Simulation summary

* antimony(III,V) oxide (SbO$_{2}$) (Fm$\bar{3}$m, #225), using the BiO$_{2}$ cell parameters: LDA N(E$_{F}$) 0.593 states/eV per atom, mean Fermi velocity ⟨v$_{F}$⟩ 3.277 10⁵ m/s
* zinc-blende CdSe (F-43m), +2% biaxial strain in the (001) plane, other dimensions held: MACE-MPA-0 (machine-learned potential) lowest zone-center optical phonon frequency (negative if imaginary) 134.9 cm-1
* CuPt-ordered InGaP2 (R3m): GFN1-xTB (tight binding) elastic stiffness c44 29.17 GPa, ν (Hill average) 0.300, empirically estimated Vickers hardness 4.913 GPa, aggregate compressional wave velocity V$_{P}$ 5.185 km/s, S-wave velocity of the polycrystalline material 2.769 km/s, Debye temperature from elastic constants 318.8 K
* MgZn$_{4}$S$_{4}$Se (R3m, #160), under uniaxial strain of +1.5% in the [1$\bar{1}$00] direction, other dimensions fixed: LDA average nearest-neighbor distance 2.329 Å, minimum first-shell coordination distance d$_{min}$ of Zn 2.304 Å, longest Zn bond length in the first coordination shell 2.420 Å
* Pb$_{2}$HfTiO$_{6}$ (Amm2, #38): PBE electron effective mass m* 0.51 mₑ
* AlMn (Pm$\bar{3}$m, #221): PBEsol (remark: not the ground state; doubtful) D(E) averaged from about 0.4 eV below to about 0.4 eV above E$_{F}$ 1.787 states/eV per atom
* Sn$_{2}$ZrS$_{6}$, isolated sheet: PBE conduction band minimum below the vacuum level 5.95 eV
* trilithium phosphate (Li$_{3}$PO$_{4}$) (Pmn2$_{1}$, #31), using the Li$_{3}$VO$_{4}$ cell parameters: HSEsol calculated direct gap E$_{g}$,dir 7.180 eV; vs measured: unstrained Li3PO4 (Pnma): optical gap 8.16 eV (single crystal, 293 K, optical absorption edge at K = 100 cm-1)
* Mn$_{2}$FeNi$_{3}$ (Pmmm, #47): PBEsol magnetic moment 1.90 μB per atom
* PbAl$_{2}$SnO$_{6}$ (I$\bar{4}$2m, #121): PBEsol (remark: doubtful) hole effective mass (harmonic mean over directions) 0.757 mₑ
* H$_{2}$YGaO$_{4}$ (Pm, #6): HSEsol calculated electronic band gap 4.74 eV
* InGaN$_{2}$ (P3m1, #156): PET-OMat-S (machine-learned potential) elastic stiffness c44 61.33 GPa
* Cd$_{2}$ZnS$_{2}$Se (I$\bar{4}$m2, #119): LDA ΔH$_{f}$ -0.69 eV/atom
* tetragonal lead titanium oxide (P4mm, #99): PBEsol lowest zone-center optical phonon frequency (negative if imaginary) 89.33 cm-1, mean clamped-ion dielectric constant 7.186; vs measured: electronic permittivity 7 (300 K)
* Ga3Al3P5As (Pmm2), +1% uniaxial strain along [100]: PBE calculated electronic band gap 1.42 eV
* Cu4AlGa3O8 (P-3m1): PBEsol ΔH$_{f}$ -1.59 eV/atom
* Mg$_{4}$Se$_{3}$Te (Cm, #8): SCAN calculated electronic band gap 2.63 eV
* wurtzite boron monophosphide, (0001)-plane biaxial strain: -0.5%: PBE (remark: without LO-TO splitting) highest phonon wavenumber at q = 0 (without LO–TO splitting) 808 cm-1; vs measured: unstrained BP (zinc blende, F-43m): highest zone-centre phonon 794 cm⁻¹ (300 K, Raman scattering)
* Hf$_{2}$Nb$_{2}$CN$_{3}$ (Pm, #6), (001) in-plane biaxial strain of +1.5%, no out-of-plane cell relaxation: PET-OMat-S (machine-learned potential) strain energy 9.662 meV/atom, mean in-plane stress σ$_{∥}$ (positive = tensile) 8.703 GPa
* Mo$_{2}$CrN$_{3}$ (Cmc2$_{1}$, #36), (001)-plane biaxial strain: +2.4%: PBEsol lattice constant a 2.851 Å, length of lattice vector b 14.87 Å, cell length c 5.374 Å, calculated density 8.336 g/cm³, average nearest-neighbor distance 2.099 Å, minimum first-shell coordination distance d$_{min}$ of Mo 2.126 Å
* zinc-blende SiGe (F-43m), -0.5% biaxial strain in the (001) plane: GFN1-xTB (tight binding) calculated electronic band gap 0.30 eV; vs measured: Si0.5Ge0.5 (alloy, amorphous): optical gap 1.43 eV (film, hydrogenated a-Si,Ge:H, about 50 at.% Ge, magnetron sputtered, Tauc plot)
* trilithium arsenate (Li$_{3}$AsO$_{4}$) (Pmn2$_{1}$, #31): LDA (remark: doubtful: it includes the strain energy of another functional's geometry) ΔH$_{f}$ -2.13 eV/atom; vs measured: formation enthalpy -1702 kJ/mol, or -2.205 eV/atom (298 K, Barin's thermochemical tables)
* In$_{3}$GaP$_{3}$Bi (Pmm2, #25): r²SCAN (remark: doubtful: it includes the strain energy of another functional's geometry) ΔH$_{f}$ -0.24 eV/atom
* NbPbC$_{2}$ (P$\bar{3}$m1, #164): PET-OMAD-S (machine-learned potential) atomic volume 16.7 Å^3/atom